First-principles data

Within MS2, orthorhombic ordered AlP₀.₂₅As₀.₇₅ in Amm2, no. 38 is found to have an electron effective mass of 0.31 electron masses.

trigonal carbon dioxide in P3₁21, no. 152 was studied in PET-OMat-S (machine-learned potential), where its volume equals 7.4 Å³ per atom. Measurements on CO2 (Pa-3) find a volume of 14.82 Å³/atom (150 K, diffraction).